Computed values

When a 2D sheet of Ge₂N₂Te is calculated with PBEsol, the work function Φ is 5.28 eV. When Pd₃Ag₃Sn₂ (Pmm2) ((100) plane strained biaxially by -2.4%) is calculated with r²SCAN, the atomic volume is 16.9 Å^3/atom. When a 2D sheet of Ta₂W₂Se₃STe₄ is calculated with PBEsol, the EA is 5.00 eV. When MnFe2Pt4Ni5 (P4mm) is calculated with PBEsol, the calculated Eg is 0.00 eV. We ran r²SCAN on TaNbP₂ (Pmm2) and found that its atomic volume is 15.8 Å^3/atom. We ran r²SCAN on platinum digermanide (Cmce) and found that its D(E) averaged from about 0.4 eV below to about 0.4 eV above EF is 0.296 states/eV per atom. When silicon diphosphate (P6₃/m) is calculated with PBEsol, the mh* (harmonic average over directions) is 1.862 m_e. We ran PBE on BiSn (Fm-3m) (+2% uniaxial strain along [110]) and found that its density ρ is 8.388 g/cm3, its average nearest-neighbor distance ⟨dNN⟩ is 3.188 Å, its minimum first-shell distance around Sn is 3.188 Å, its longest Sn–X distance (X = first-shell neighbor) is 3.191 Å and its average Poisson strain is -0.801 %. We ran SCAN on La₃YO₆ (Pm) and found that its calculated Eg is 4.20 eV. When Sn (I41/amd) is measured, the transverse speed of sound is 1.67 km/s (polycrystal, 295 K) and the Debye temperature is 200 K (calorimetric, limit T to 0 K). When elemental tin (Cmmm) is calculated with PBEsol, the isotropic aggregate VS is 1.395 km/s and the θD from elastic constants is 154.7 K. We ran r²SCAN on Hf₂TaNbC₄ (C2/m) ([010], [100] shear strain component = +1.12%) and found that its D(E) averaged from about 0.4 eV below to about 0.4 eV above EF is 0.277 states/eV per atom, its strain energy is 1.015 meV atom⁻¹ and its stress in shear is 2.489 GPa. We ran PBEsol on GeSi₅ (Imm2) ([100], [001] shear strain component = +1.2%) (remark: doubtful) and found that its average electron effective mass is 0.27 m_e. We ran PET-OMat-S (machine-learned potential) on TiPdTe₂S₂ (P2/m) (remark: without LO-TO splitting) and found that its highest-frequency Γ mode without LO–TO splitting is 323 cm-1. In experiments on BN (P63/mmc), the band gap is 5.96 eV (hexagonal, quasi-direct). When h-boron nitride is calculated with LDA, the calculated Eg is 3.40 eV. We ran PBEsol on WMo2 (Fmmm) and found that its longest W–X distance (X = first-shell neighbor) is 2.722 Å. We ran PBE on a 2D sheet of platinum disulphide and found that its EA is 4.59 eV.